Simulation summary

compound & space group & case & theory & calculated E$_{gap}$ [eV] & experiment \\
\hline
Sr2SnTiO6 & P4mm & on the lattice of Ba2SnTiO6 & GGA-PBE & 2.3 & - \\
cubic SrTiO$_{3}$ & - & ε$_{biax}$ = +2% in the (001) plane, all other strains zero & GW (G0W0@LDA) & 3.3 & unstrained SrTiO3 (Pm-3m): band gap = 3.2 eV (powder, photoelectrochemical photocurrent spectrum) \\
Zr$_{3}$Ge$_{3}$N$_{8}$ & R3 & - & r²SCAN & 2.6 & - \\
SnTe2 & P63mc & - & PBEsol+D3(BJ)+SOC & 0.0 & - \\
Zn$_{3}$SeTe$_{2}$ & P3m1 & - & GGA-PBE & 0.6 & - \\
Ta2Mo2S5Se3 & Pm & +3% shear strain between [100] and [010] & LDA & 0.0 & - \\
AgBr & Fm$\bar{3}$m & cell parameters taken from AgCl & LDA & 0.5 & unstrained AgBr (phase not stated): band gap = 2.7 eV (50 K) \\
Li$_{2}$Ge$_{5}$ & P4/mbm & - & AM05 & 0.0 & - \\